NiZnC<sub>4</sub>N<sub>4</sub> (P4<sub>2</sub>/mcm, no. 132), at 3 GPa | PBEsol | mean atomic volume 16.1 A^3/atom
MgMnTeO<sub>6</sub> (P312, no. 149) | PBEsol+DMFT (remark: not the ground state) | calculated band gap 2.62 eV
NiCu (Pm-3m, no. 221) | PET-OMat-S (machine-learned potential) | mean atomic volume 11.2 A^3/atom
CsLi<sub>2</sub>Cl<sub>3</sub> (P-4m2, no. 115), same cell size and shape as CsLi<sub>2</sub>Br<sub>3</sub> | HSE06 | compression modulus 9 GPa
AlZn<sub>2</sub>SbO<sub>6</sub> (R3, no. 146) | MACE-MPA-0 (machine-learned potential) | compression modulus 186 GPa
SnSe<sub>2</sub> (R-3m, no. 166) | HSE06+D3 | mean atomic volume 27.2 A^3/atom; vs experiment: SnSe2 (P-3m1): volume 25.73 Å³/atom (diffraction)
CsPtO<sub>6</sub>I (P312, no. 149) | r2SCAN | heat of formation -0.86 eV atom⁻¹
ordered AlP<sub>0.5</sub>As<sub>0.5</sub> (Pmn2<sub>1</sub>, no. 31), +1.2% axial strain in the [010] direction | PBEsol | cell length a 3.921 angstrom | unit-cell parameter b 13.78 angstrom | c-axis length 6.446 angstrom | density 3.048 g/cm³ | mean NN distance 2.397 angstrom | shortest As–neighbor distance in the first coordination shell 2.441 angstrom
BaPd2Ga (Pmmn) | PBEsol (remark: without LO-TO splitting) | maximum zone-center phonon frequency (no LO-TO splitting) 232 cm-1
NiAg8 (I4/mmm) | SCAN (remark: doubtful: the k-mesh, or the interpolation on it, may be too coarse) | DOS near E<sub>F</sub> (about ±0.2 eV) 0.319 states/eV per atom
ordered InP<sub>0.5</sub>Sb<sub>0.5</sub> (P-4m2, no. 115) | MACE-MPA-0 (machine-learned potential) | heat of formation 0.15 eV atom⁻¹
LiAg<sub>2</sub>TaSe<sub>4</sub> (I-4, no. 82) | GLLB-SC | m<sub>h</sub>* (harmonic average over directions) 0.950 m_0
HfAg3 (P4/nmm) | LDA (remark: doubtful: it includes the strain energy of another functional's geometry) | heat of formation -0.01 eV atom⁻¹
cubic CsPbCl3 (Pm-3m) | PBEsol | mean atomic volume 35.6 A^3/atom; vs experiment: volume 35.22 Å³/atom (diffraction)
face-centered cubic Ar | r2SCAN+D3(BJ) | Poisson's ratio (Voigt–Reuss–Hill average) 0.249; vs experiment: Poisson's ratio 0.27 (solid, 60 K, sonic)
MoIr (Pnma), -1% uniaxial strain along [001] | r2SCAN | cell length a 9.643 angstrom | unit-cell parameter b 4.439 angstrom | c-axis length 5.512 angstrom | density 16.22 g/cm³ | mean NN distance 2.716 angstrom | shortest Ir–neighbor distance in the first coordination shell 2.709 angstrom